We ran r2SCAN on a silver substitutional on tantalum (Ag_Ta) in D022 tantalum trialuminide (1 in 9) and found that its substitution energy E_sub is 2.37 eV. We ran vdW-DF-C09 on the neutral selenium vacancy (V_Se) in orthorhombic CuAsSe in Pnma, no. 62 (24-atom cell, from the pure elements) and found that its energy of formation is 2.38 eV. We ran PBEsol+DMFT on Mn3Co4Pt in P-4m2 and found that its largest long-lived d-shell local moment in the paramagnetic state is 2.865 μ_B and its largest unscreened (instantaneous) d-shell local moment is 3.225 μ_B. We ran HISS on Y2MnNiO6 in C2/m and found that its calculated largest gap near EF is 3.261 eV, its calculated electronic gap between occupied and empty levels is 3.261 eV and its largest on-site spin moment is 2.873 μ_B. In the lab, Y2MnNiO6 (P21/c) shows an ordered moment of 3.12 μB (for Mn, 10 K, neutron powder diffraction). In the lab, Y2MnNiO6 (monoclinic B-site ordered double perovskite, P21/c) shows a band gap of 1.68 eV (ceramic, UV-visible absorption). We ran PBEsol on the (100) surface of Ga3Al2N2P3 in I-4m2 (5.4 Å film) (remark: doubtful: the cells may differ in a second way, such as a distortion that only some of them made, so their differences needn't come from the stated change) and found that its surface energy γ is 1.05 J m-2. We ran vdW-DF2 on a silver substitutional on titanium (Ag_Ti) in trigonal Zr3Ti3NiSb2 in P31m, no. 157 (1 in 9) and found that its DOS within ~0.4 eV of EF is 0.976 states/eV per atom. We ran MACE-MPA-0 (machine-learned potential) on a hafnium substitutional on titanium (Hf_Ti) in tetragonal TiPtNiZn in I-4m2, no. 119 (1 in 8) and found that its substitution energy E_sub is -0.12 eV. We ran HSE06 on the (100) surface of Ca2SnS4 in Pbam (7.0 Å film) and found that its ⟨dNN⟩ is 2.587 Å, its separation of the film's two opposite outermost atomic planes is 6.580 Å and its shortest interatomic distance is 2.438 Å. We ran HSE06 on tetragonal Sc4Mn4Pb3Si in I4mm, no. 107 and found that its net magnetic moment μ is 1.29 μB per atom. We ran rVV10 on a platinum substitutional on hafnium (Pt_Hf) (site 2 of 3) in monoclinic Hf3ZrS7Se in Pm, no. 6 (1 in 6) and found that its substitution energy E_sub is 4.59 eV. When Zr2TiCo3Cu6 in Fmmm is calculated with SevenNet-l3i5 (machine-learned potential), the maximum phonon frequency at Γ (simulation cell) is 253.4 cm⁻¹ and the mixing energy relative to ZrCoCu2 and TiCoCu2 in the I4/mmm structure is 11.66 meV atom⁻¹. We ran r2SCAN on a tungsten substitutional on molybdenum (W_Mo) in cubic ScHfMo4 in F-43m, no. 216 (1 in 16) and found that its DOS within ~0.4 eV of EF is 0.783 states/eV per atom. When a 2D slab of PtTeCl2 is calculated with HISS, the EA is 5.28 eV. When tetragonal Cs2MnF2Cl4(100) in I4/mmm, no. 139 (13.8 Å film) is calculated with PBEsol, the net magnetic moment μ is 0.33 μB per atom. When Cd substituting for Si in B20 NiSi in P213 (1 in 16) is calculated with r2SCAN, the unit cell dimension a is 4.493 Å, the average nearest-neighbor distance at the 7-coordinate dopant site is 2.574 Å and the volumetric strain based on volume per atom is 1.902 %. We ran HSE06 on cubic Nb6PtAg in Pm-3, no. 200 and found that its DOS within ~0.4 eV of EF is 0.840 states/eV per atom. We ran r2SCAN on the neutral silver vacancy (V_Ag) (site 2 of 4) in monoclinic Ag5Cu3 in Cm, no. 8 (32-atom cell) and found that its average outward relaxation of the first-neighbor shell around the defect is -0.096 Å and its maximum host-atom displacement Δr_max is 0.214 Å. We ran HSE06 on tetragonal BaMgBiH in P4/nmm, no. 129 and found that its calculated energy band gap is 1.18 eV. We ran r2SCAN on tetragonal ZrIn3(100) in I4/mmm, no. 139 (4.2 Å film) and found that its work function is 3.96 eV. When cubic triniobium tin is calculated with vdW-DF2, the DOS within ~0.4 eV of EF is 1.250 states/eV per atom. When Y substituting for La (13-fold site) in Mg4La2RhAg in Amm2 (1 in 8) is calculated with r2SCAN+SOC (remark: doubtful: it includes the strain energy of another functional's geometry), the substitution energy E_sub is 0.09 eV. We ran r2SCAN+D3(BJ) on a neutral indium-on-selenium antisite (In_Se) (site 1 of 3) in rhombohedral ordered InSe0.75S0.25 in R3m, no. 160 (32-atom cell, from the pure elements) (remark: doubtful) and found that its energy of formation is 3.11 eV. We ran PET-MAD-S 1.6 (machine-learned potential) on Au substituting for Mo in Mo2C in P-31m (1 in 18) and found that its substitution energy E_sub is 2.88 eV. When a gold substitutional on zinc (Au_Zn) in tetragonal LaZnNiGe2 in I-4m2, no. 119 (1 in 5) is calculated with BEEF-vdW, the DOS within ~0.4 eV of EF is 0.397 states/eV per atom. We ran r2SCAN on orthorhombic molybdenum disilicide in Pnma, no. 62 and found that its unit cell dimension a is 6.049 Å, its cell parameter along the b axis is 3.334 Å, its cell length c is 8.376 Å, its mass per unit volume is 5.982 g cm⁻³, its ⟨dNN⟩ is 2.496 Å and its shortest interatomic distance is 2.417 Å. As measured, MoSi2 (C11b, I4/mmm) has a density of 6.3 g/cm³. We ran PBEsol on Mg3ZnHf4N8 in C2 (remark: doubtful: it relaxed to a cell whose proportions differ from the given one's by over 8%) and found that its photon energy at which the absorption coefficient reaches 10 μm⁻¹ is 3.473 eV, its R at 589 nm is 21.30 %, its refractive index at 589 nm is 2.715, its extinction coefficient at 589 nm is 0.000, its refractive index at 193 nm is 2.175 and its extinction coefficient at 193 nm is 2.351. When a nitrogen substitutional on phosphorus (N_P) (site 1 of 2) in hexagonal Sc4P3Te in P6_3/mmc, no. 194 (1 in 18) is calculated with HSE06, the substitution energy E_sub is 1.08 eV. When tetragonal V5Se4 in I4/m, no. 87 is calculated with HSEsol, the DOS within ~0.4 eV of EF is 0.426 states/eV per atom. We ran HSE06 on triclinic In2Ga5P6As in P1, no. 1 and found that its calculated largest gap near EF is 1.848 eV and its calculated electronic gap between occupied and empty levels is 1.848 eV. We ran PET-MAD-S 1.6 (machine-learned potential) on rhombohedral ScHfP2 in R-3m, no. 166 and found that its atomic volume is 18.3 Å^3/atom. We ran PET-MAD-S 1.6 (machine-learned potential) on monoclinic HgZn2SSe2 in Cm, no. 8 and found that its K0 is 59 GPa. We ran PBEsol on a ruthenium substitutional on tantalum (Ru_Ta) in hexagonal Ba4Ta2O9 in P6_3/m, no. 176 (1 in 4) and found that its net spin magnetisation per cell is 3 μ_B and its largest on-site spin moment is 1.513 μ_B.